DFT results

Crystal; Space group; System; Theory; Remark; Result; lab value
matlockite (PbFCl); -; (100) face, 6.1-Å-thick slab; PET-MAD-S 1.6 (machine-learned potential); -; surface energy σ 0.42 J m-2; -
hcp titanium; -; (0001) face, 4.6-Å-thick slab; RPBE; -; electron work function 4.12 eV; work function = 4.45 eV (hcp, (0001) face)
TiRe; -; (010) film, about 9 Å thick ({110} on the underlying cubic axes); DFT (LDA); -; DOS within ~0.2 eV of E_F 1.201 states/eV per atom; -
Ga2AlAs3; Imm2; (100) surface, 6.1 Å film; rSCAN; doubtful: it includes the strain energy of another functional's geometry; surface energy σ 0.80 J m-2; -
AlVC2; P3m1; point defect Mo_V (4-fold site), on 1 of 8 sublattice sites; DFT (PBEsol); -; DOS within ~0.4 eV of E_F 0.345 states/eV per atom; -
ScInN2; C2/m; (100) face, 13.7-Å-thick slab; DFT (PBEsol); -; surface energy σ 1.03 J m-2; -
W3MoS7Se; P3m1; Sb substituting for Se, 1 in 4; PBE+D3(BJ); doubtful: the moment doesn't fit the electron count, so bands are partly filled on this k-mesh; "theoretical widest DOS gap near the Fermi level E_F 0.607 eV; theoretical E_gap (HOMO-LUMO) 0.000 eV"; -
SnGeO4; P21/c; (001) face, 4.9-Å-thick slab; DFT (PBEsol); -; "⟨d_NN⟩ 1.850 Å; separation of the film's two opposite outermost atomic planes 4.344 Å; minimum atomic pair distance r_min 1.775 Å"; -
MgZnO2; Cm; (010) face, 5.0-Å-thick slab; HSE06@PBE; -; theoretical E_g^dir 3.817 eV; MgZnO2 (alloy, P63mc): band gap = 4.5 eV (film)
C54 titanium disilicide; -; (001) face, 8.6-Å-thick slab; WC; doubtful: it includes the strain energy of another functional's geometry; surface energy σ 2.12 J m-2; -
chalcopyrite GaAlP2; -; (110) face, 7.7-Å-thick slab; DFT (PBE); -; electron affinity χ 4.27 eV; -
In2AlGaAs3Sb; Pm; -; DFT (PBE); doubtful: it includes the strain energy of another functional's geometry; formation energy referenced to the Pm phases of In2Ga2As3Sb and In2Al2As3Sb -2.198 meV/atom; -
YScAlN3; P3m1; (11-20) face, 8.0-Å-thick slab; DFT (PBEsol); -; electron affinity χ 2.52 eV; -
Ge3Si3N8; R-3m; point defect Ge_Si (q = 0) (6-fold site), 28-atom host supercell; HSE06@PBE; -; "theoretical widest DOS gap near the Fermi level E_F 3.000 eV; theoretical E_gap (HOMO-LUMO) 3.000 eV"; -
FeSbAs; Pmn21; neutral Fe vacancy, 24-atom cell, from the pure elements; PET-OMat-S (machine-learned potential); -; defect formation enthalpy ΔH_f 1.42 eV; -
WMoC; R3m; -; PW91; doubtful: it includes the strain energy of another functional's geometry; ΔE_f -0.07 eV per atom; -
tetragonal tungsten disilicide; -; (001) face, 7.8-Å-thick slab; DFT (PBEsol); -; electron work function 4.53 eV; WSi2 (I4/mmm): work function = 4.7 eV (300 K)
rock salt lead(II) telluride; -; (110) face, 9.3-Å-thick slab; DFT (PBE); -; "⟨d_NN⟩ 3.079 Å; separation of the film's two opposite outermost atomic planes 7.271 Å; minimum atomic pair distance r_min 3.070 Å"; -
Hf2ZrSSe5; Cm; -; PET-OMAD-S+D3(BJ) (machine-learned potential); -; "shear modulus (VRH average) 32.01 GPa; polycrystalline Young's modulus (Hill) 77.07 GPa; Poisson's ratio (Hill) 0.204"; -
BiSbSeTe2; C2/m; nanosheet, 2L; HSE06@PBE; -; theoretical energy gap 0.66 eV; -
anosovite-type tantalum(V) nitride; -; (001) face, 15.5-Å-thick slab; DFT (PBE); -; electron affinity χ 3.57 eV; -
AgCu2Sn; Cmcm; -; DFT (PBEsol); -; ΔE_f 0.02 eV per atom; -
WMo3SSe7; Cm; nanosheet, 2L; DFT (PBE); doubtful; electron affinity χ 4.05 eV; -
InGaSb2; Cm; (010) face, 14.1-Å-thick slab; DFT (r2SCAN); -; electron work function 4.30 eV; -